DFT results

- Ni3Al4 (C2/m), -2.4% biaxial strain in the (100) plane: PET-OMAD-S (machine-learned potential) cell volume per atom 13.8 Å³/atom
- LaLi3PSb (P3m1): PBE lowest ω_opt(Γ) (< 0 if imaginary) 89.61 1/cm
- GaKSiO4 (P63): r2SCAN cell volume per atom 14.9 Å³/atom
- WMnC2 (Amm2): PW91 (remark: doubtful: it includes the strain energy of another functional's geometry) ΔEf 0.63 eV atom⁻¹
- ordered In0.5Ga0.5P0.5Sb0.5 (Cm): rVV10 (remark: doubtful) DOS near EF (about ±0.2 eV) 0.099 states/eV per atom
- ordered W0.5Mo0.5N (Cm): PBEsol ΔEf -0.51 eV atom⁻¹
- CdI2-type titanium(IV) telluride: LDA cell volume per atom 24.3 Å³/atom [experiment: volume 26.76 Å³/atom (diffraction)]
- ordered SnSe0.5Te1.5 (P3m1): r2SCAN DOS near EF (about ±0.2 eV) 0.493 states/eV per atom